r²SCAN predicts that Lu16V15O60(AsO4) in I-4m2 has a formation energy of -3.21 eV/atom. r2SCAN+rVV10 gives N8Te6 in No. 225 (no spin) a density of 5.06 g/cm³ and a cohesive energy of 2.77 eV/atom. r²SCAN gives Ti6AuZn in No. 200 a volume of 16.3 Å³/atom. HSE06+D3 gives (NH4)8Zr(TeBr6)3Br6 in No. 221 a formation energy of -0.64 eV/atom. r2SCAN+rVV10 predicts that the (0001) facet of dihafnium nitride in No. 164 has a work function of 4.79 eV. RPBE predicts that the (210) surface of NbPdSi in Pnma has an adsorption energy of C by RPBE of 1.99 eV. r²SCAN gives the (0001) facet of sodium sulfite in No. 147 an adsorption energy of whole H2 in r2SCAN of -0.07 eV. r²SCAN gives Y2Ti2Co15 in No. 166 a theoretical band gap of 0.00 eV. r2SCAN+rVV10, against HSE06's band edges predicts that interstitial H in BiRhTe in P213 has a formation energy of interstitial H⁺ at the valence-band top of 0.78 eV. r²SCAN gives Ba8IrO2 in No. 12 a volume of 50.0 Å³/atom. r²SCAN gives Fe3GaAl in No. 166 a formation energy of -0.07 eV/atom. r2SCAN+rVV10 gives Sr2SnO4 in P42/ncm a density of 5.77 g/cm³, an energy above competing phases of -9 meV/atom and a cohesive energy of 5.40 eV/atom. r²SCAN predicts that the (21-30) surface of BaPd3Zn2 in P6/mmm has a work function of 3.15 eV. r²SCAN gives the (2 0 -1) facet of Zn16Si16Sb31As in No. 5 a surface energy of 0.68 J/m2. r²SCAN gives stannite copper zinc silicon selenide a density of 5.27 g/cm³, an energy above competing phases of 6 meV/atom and a cohesive energy of 3.49 eV/atom. As measured, Cu2ZnSiSe4 (orthorhombic, Pmn21) has a density of 5.22 g/cm³ (experimental density). r²SCAN predicts that Zr2ZnIn3 in No. 65 has a bulk modulus of 95 GPa. r²SCAN predicts that the (3 0 1) facet of Ba3SnO5 in No. 140 (remark: may be polar) has a surface energy of 0.67 J/m2. HSEsol predicts that CsCuSe in No. 51 has a volume of 32.4 Å³/atom. r²SCAN predicts that the (3 3 1) facet of W24Mo7Sn in No. 225 has a surface energy of 3.40 J/m2. r2SCAN+rVV10 predicts that the (1 1 1) facet of CeNiB4 in No. 139 (no spin) has a surface energy of 2.20 J/m2. r²SCAN predicts that the (1 0 0) facet of VCr in No. 221 has a surface energy of 2.51 J/m2. r2SCAN+rVV10 predicts that TlNb6Te8 in No. 147 has a density of 8.06 g/cm³, an energy above competing phases of -3 meV/atom, a cohesive energy of 4.74 eV/atom and a states at Fermi level of 0.36 per eV per atom. r²SCAN gives Ca2GdO3 in No. 164 a shear modulus of 83 GPa and a Young's modulus of 205 GPa. r²SCAN predicts that zinc-blende magnesium oxide has a theoretical least direct gap of 4.35 eV. Experiment gives MgO (rock-salt, Fm-3m) a band gap of 7.8 eV (approximate). HSE06+D3 predicts that BiGa3(NO2)4(NO3)16 in No. 82 has a theoretical band gap of 3.83 eV. HSE06 predicts that Bi3In4S10 in No. 2 has a theoretical band gap of 1.56 eV. r2SCAN+rVV10 predicts that the (1 1 0) facet of rubidium metatitanate in No. 63 has a surface energy of 0.57 J/m2. r²SCAN predicts that ZrGeSi in No. 63 has a formation energy of -0.65 eV/atom. r²SCAN gives Y5Si4 in No. 62 a mean energy of a set of vacancies of 1.21 eV. r2SCAN+rVV10 gives strontium orthoplumbate in No. 55 a theoretical least direct gap of 2.07 eV. Measurements on it find a band gap of 1.75 eV (orthorhombic Pbam, powder, 300 K, UV-Vis diffuse reflectance). r2SCAN+rVV10 predicts that Cs3Pt2Hg7 in No. 139 (remark: with spin-orbit coupling) has an energy above competing phases of 32 meV/atom. optB86b-vdW gives MgIn2GeN4 in No. 121 a formation energy of -0.34 eV/atom.